HfTi2NbN4 (P2/m), +0.75% shear strain between [100] and [010] by PET-OMat-S (machine-learned potential) → E_strain 0.232 meV atom⁻¹, tangential stress 0.966 GPa
α-CsCl by HSE06 hybrid DFT → calculated E_gap 6.70 eV [experiment: band gap 8.3 eV (CsCl type, mostly low-temperature values)]
Ca2In2O5 (Pmm2) by DFT-LDA (remark: doubtful) → reciprocal of the direction-averaged inverse hole effective mass 1.387 m_e
AgAlCl4 (P-42c) by DFT (PBEsol) → calculated Eg^dir 3.593 eV
LiAg7 (Fm-3m) by GFN1-xTB (tight binding) (remark: without LO-TO splitting) → highest phonon wavenumber at q = 0 (without LO–TO splitting) 210 cm^-1
Zr3Ge3N8 (R3) by vdW-DF-C09 (remark: doubtful: it relaxed to a cell whose proportions differ from the given one's by over 8%) → V/N 12.5 Å³ per atom
In3Li5O4 (C2/m) by DFT (PBEsol) → mean distance between the lithium site and the 2 closest atoms 1.855 Å
MnPt (P4/mmm), +1% biaxial strain in the (001) plane by RPBE → calculated E_gap 0.00 eV [experiment: unstrained MnPt (P4/mmm): band gap 0 eV (metallic, no gap)]
ordered K0.8Na0.2Cl (I4/mmm), pressurized to 4 GPa by DFT (PBE) → enthalpy with the I4/m phase taken as zero 7.890 meV atom⁻¹
CuGaPCl (I212121), +2% biaxial strain parallel to (100) by DFT (PBEsol) → unit-cell parameter a 5.406 Å, lattice parameter b 5.737 Å, lattice parameter c 10.57 Å, density 4.047 g/cm3, average nearest-neighbor distance 2.302 Å, shortest bond length from Cu to its first coordination sphere 2.203 Å
MnPtGe (P63/mmc), spins ferromagnetic by r2SCAN meta-GGA (remark: doubtful: it includes the strain energy of another functional's geometry) → heat of formation -0.42 eV/atom
ordered Ga0.25Al0.75As0.75Sb0.25 (Imm2) by DFT (PBE) (remark: doubtful: the gap is so narrow that the bands may be inverted) → reciprocal of the direction-averaged inverse hole effective mass 0.183 m_e
ordered Zn2Ge0.5Si0.5O4 (I-4), +0.75% axial strain in the [001] direction by SevenNet-l3i5+D3(BJ) (machine-learned potential) → V/N 12.0 Å³ per atom
SnPN3 (Amm2) by DFT-LDA → electron band mass 0.50 m_e
SnMoSe4 (P-6m2), -2% biaxial strain parallel to (0001) by rev-vdW-DF2 → lattice strain Δd/d0 of the (0001) planes 2.071 %
reidite (ZrSiO4) (I41/a), +2% biaxial strain parallel to (100), zero out-of-plane strain by rigid-ion Morse (force field) → E_strain 14.13 meV atom⁻¹, direction-averaged in-plane stress σip (positive for tension) 10.67 GPa
Rb2NaAlF6 (Fm-3m), fixed K2NaAlF6 cell by r2SCAN meta-GGA → average nearest-neighbor distance 2.061 Å, mean distance between the rubidium site and the 12 closest atoms 2.860 Å
Pb2HfNbO6 (P4/mmm), uniaxial strain ∥ [001]: +1%, transverse dimensions constant by DFT (PBEsol) → average nearest-neighbor distance 2.204 Å, shortest bond length from O to its first coordination sphere 2.024 Å, maximum first-shell O–neighbour separation r_max 2.102 Å
ScAlP2 (P3m1) by DFT-LDA (remark: without LO-TO splitting) → highest phonon wavenumber at q = 0 (without LO–TO splitting) 394 cm^-1
Cd3SSeTe (P3m1) by SevenNet-0 (machine-learned potential) → Hill shear modulus 11.68 GPa, isotropic Young's modulus in the Voigt–Reuss–Hill (VRH) scheme 31.99 GPa, elastic constant C11 57.41 GPa, elastic constant C12 31.80 GPa, elastic constant C13 30.61 GPa, elastic constant C33 67.89 GPa
Mn6AlGaC2 (Fm-3m) by DFT (PBE) → V/N 11.1 Å³ per atom
antiperovskite Ti3InC (Pm-3m) by DFT (PBEsol) → density 6.069 g/cm3, average nearest-neighbor distance 2.273 Å, unit-cell parameter a 4.198 Å, mean distance between the indium site and the 12 closest atoms 2.969 Å [experiment: a = 4.199 Å (perovskite)]
HfNbN2 (P-6m2) by RPBE → heat of formation -1.17 eV/atom
ReSTe (P-6m2) by rev-vdW-DF2 → heat of formation -0.05 eV/atom
CdCrO2 (P21/m) by DFT (PBE) → V/N 15.1 Å³ per atom
LiAu2P2 (I4/mmm) by DFT (PBE) → heat of formation -0.12 eV/atom
SnBiInTe4 (R3m) by rev-vdW-DF2 → density 6.903 g/cm3, average nearest-neighbor distance 3.066 Å, unit-cell parameter a 4.399 Å, lattice parameter c 41.02 Å, mean distance between the indium site and the 6 closest atoms 3.062 Å
CdZnSn2O6 (R3) by DFT (PBEsol) → unit-cell parameter a 5.409 Å, lattice parameter c 14.39 Å, density 6.987 g/cm3, average nearest-neighbor distance 2.062 Å
SnGe (R-3m), +3% biaxial strain in the (0001) plane, other dimensions held by DFT (PBEsol) → E_strain 18.39 meV atom⁻¹, direction-averaged in-plane stress σip (positive for tension) 3.376 GPa
Pb2SrInO6 (Fm-3m) by r2SCAN meta-GGA → average DOS within approximately ±0.2 eV of the Fermi level 0.952 states/eV per atom
Ti4FeIr2Ni (R-3m) by DFT (PBEsol) → density 10.39 g/cm3, average nearest-neighbor distance 2.603 Å, unit-cell parameter a 4.274 Å, lattice parameter c 20.92 Å, mean distance between the nickel site and the 8 closest atoms 2.626 Å
Ru2CuAl6 (C2/m), +4.5% [010]/[100] shear strain by DFT (PBEsol) → average DOS within approximately ±0.2 eV of the Fermi level 0.208 states/eV per atom, E_strain 11.55 meV atom⁻¹